DFT results

Mn$_{2}$N in P$\bar{3}$1m, trigonal (↑↑↓) was studied in mBEEF (remark: doubtful: it includes the strain energy of another functional's geometry), where its energy relative to the solution from a ferromagnetic initial guess equals -104.1 meV per Mn atom.
Within PBEsol, TlCuO$_{2}$ in P6$_{3}$/mmc, hexagonal (under biaxial strain of +1.5% in the (0001) plane) is found to have an average volume per atom of 15.6 Å^3/atom.
LiTiIrSi in F-43m was studied in PBEsol, where its formation energy from the elements equals -0.87 eV/atom.
Within r2SCAN, Sr2Ag3GaSn4 in P-4m2 is found to have an a-axis lattice constant of 4.588 angstrom, a unit cell dimension c of 12.06 angstrom, a crystal density of 6.823 g cm⁻³ and a ⟨d$_{NN}$⟩ of 2.919 angstrom.
Measurements on ScRh (Pm-3m) find a volume of 16.45 Å³/atom (diffraction). ScRh in P4/mmm, tetragonal was studied in BLYP, where its average volume per atom equals 17.5 Å^3/atom.
Ti2V4MoWC4 in Cm was studied in r2SCAN, where its crystal density equals 7.421 g cm⁻³, its ⟨d$_{NN}$⟩ equals 2.044 angstrom, its a-axis lattice constant equals 9.319 angstrom, its length of lattice vector b equals 5.922 angstrom, its unit cell dimension c equals 6.891 angstrom and its conventional-cell β equals 132.4 degrees.
Within HSE06, C40 TiSi2 in P6222 (-2% biaxial strain in the (10-10) plane) is found to have an electronic density of states near the Fermi level (within about 0.2 eV) of 0.303 states/eV per atom, a strain energy E$_{s}$ of 15.29 meV/atom and a mean in-plane stress (negative in compression) of -9.270 GPa.
Within BEEF-vdW, GaB$_{3}$NP$_{3}$ in Pm, monoclinic is found to have an average volume per atom of 12.2 Å^3/atom.
YLuPt2In4 in Amm2 was studied in MACE-MPA-0 (machine-learned potential), where its G$_{Hill}$ equals 25.13 GPa, its VRH-averaged elastic modulus E equals 68.79 GPa, its Hill-averaged Poisson ratio equals 0.369, its speed of sound (longitudinal, polycrystalline) equals 3.400 km/s, its S-wave velocity of the polycrystalline material equals 1.551 km/s and its elastic Debye temperature θ$_{D}$ equals 185.4 K.
Fe$_{4}$Pt$_{3}$Pd in C2/m, monoclinic was studied in r2SCAN, where its net spin moment equals 1.79 Bohr magnetons per atom.
Within r2SCAN, Ba$_{2}$MnB$_{2}$O$_{6}$ in C2/m, monoclinic (AFM, alternating (010) planes) is found to have a maximum local spin moment of 4.552 Bohr magnetons and an energy relative to the FM-initialized state of -5.09 meV per Mn atom.
In the lab, C (Fd-3m) shows a volume of 5.67 Å³/atom (293 K, diffraction). Within PBEsol, ST12 C is found to have an average volume per atom of 5.5 Å^3/atom.
Y$_{4}$Ag$_{3}$Zn in P4/mmm, tetragonal (under biaxial strain of +2% in the (001) plane) was studied in PET-MAD-S 1.6 (machine-learned potential), where its strain energy E$_{s}$ equals 5.476 meV/atom and its mean in-plane stress (negative in compression) equals 1.822 GPa.
Within PET-OMat-S (machine-learned potential), Pd$_{2}$CuGe in Pmmn, orthorhombic is found to have a formation energy from the elements of -0.32 eV/atom.
Within HSE06, KScSiSe$_{2}$S$_{2}$ in P2$_{1}$, monoclinic is found to have a computed E$_{gap}$ of 3.00 eV.
Within r2SCAN, Ta$_{3}$V$_{3}$N$_{10}$ in Amm2, orthorhombic (under biaxial strain of +1% in the (001) plane) is found to have a hole conductivity effective mass (directional harmonic mean) of 0.504 mₑ, a strain energy E$_{s}$ of 2.355 meV/atom and a mean in-plane stress (negative in compression) of 3.451 GPa.
Fe$_{5}$Te$_{8}$ in C2/m, monoclinic (lattice fixed to that of V$_{5}$Te$_{8}$) was studied in N12, where its net spin moment equals 0.48 Bohr magnetons per atom.
Within r2SCAN, YCuSTe in P21/c is found to have a hole conductivity effective mass (directional harmonic mean) of 0.457 mₑ.
Within PBEsol, TiN in I4/mmm, tetragonal is found to have an electronic density of states near the Fermi level (within about 0.4 eV) of 0.405 states/eV per atom.
Within PBEsol, CoAlSi in Pnma, orthorhombic is found to have an electronic density of states near the Fermi level (within about 0.4 eV) of 0.465 states/eV per atom.
AuCu$_{2}$Hg in I$\bar{4}$m2, tetragonal was studied in BEEF-vdW, where its average volume per atom equals 16.6 Å^3/atom.
Within HSE06, ordered Mg$_{0.25}$Cd$_{0.5}$Zn$_{0.25}$Te in P$\bar{4}$2m, tetragonal is found to have a computed E$_{gap}$ of 2.00 eV.
Mg$_{3}$CuO$_{4}$ in Cmmm, orthorhombic was studied in PBEsol, where its formation energy from the elements equals -2.15 eV/atom.
Within revTPSS, ordered PbZr$_{0.5}$Ti$_{0.5}$O$_{3}$ in P4/mmm, tetragonal is found to have a formation energy from the elements of -2.38 eV/atom.
Within PBEsol, Ba$_{2}$RuZnO$_{6}$ in Fm$\bar{3}$m, cubic (remark: not the ground state) is found to have an electronic density of states near the Fermi level (within about 0.2 eV) of 0.518 states/eV per atom, a spin polarization around the Fermi energy of 86.78 % and a maximum local spin moment of 1.024 Bohr magnetons.
Within MS1, RaSrSTe in R3m, rhombohedral is found to have a formation energy from the elements of -1.98 eV/atom.
La$_{2}$NiHfO$_{6}$ in R$\bar{3}$, rhombohedral was studied in PBEsol (remark: not the ground state; doubtful), where its electron band mass equals 1.34 mₑ.
Within PBEsol, FeRh4Zn2Sn in P4/mmm is found to have a stiffness matrix element C44 of 114.3 GPa, a Hill-averaged Poisson ratio of 0.312, a speed of sound (longitudinal, polycrystalline) of 5.501 km/s, a S-wave velocity of the polycrystalline material of 2.874 km/s and an elastic Debye temperature θ$_{D}$ of 398.4 K.
Within PBEsol, Ta$_{5}$Co in P4/mmm, tetragonal is found to have an electronic density of states near the Fermi level (within about 0.2 eV) of 0.988 states/eV per atom, a G$_{Hill}$ of 51.32 GPa, a VRH-averaged elastic modulus E of 142.8 GPa, a stiffness matrix element C11 of 273.7 GPa, a stiffness matrix element C12 of 216.7 GPa and a stiffness matrix element C13 of 175.5 GPa.
Within r2SCAN-L, Ga$_{2}$AlAs$_{3}$ in F222, orthorhombic (lattice fixed to that of Ga$_{2}$AlSb$_{3}$) is found to have a computed E$_{gap}$ of 0.00 eV.
Within TPSS, ordered Hf$_{0.75}$Ti$_{0.25}$O$_{2}$ in P$\bar{4}$m2, tetragonal (remark: doubtful: it includes the strain energy of another functional's geometry) is found to have a formation energy from the elements of -3.39 eV/atom.
IrCo$_{5}$ in P$\bar{6}$2m, hexagonal was studied in PBEsol, where its average volume per atom equals 11.0 Å^3/atom.